Simulation summary

Al [Fm-3m] was studied in r2SCAN+SOC, where its atomic volume equals 16 Å³ per atom. Experimentally, it has a volume of 16.41 Å³/atom (diffraction).
Within LDA, InBi [P4/nmm] is found to have an atomic volume of 29 Å³ per atom. In the lab, it shows a volume of 29.88 Å³/atom (diffraction).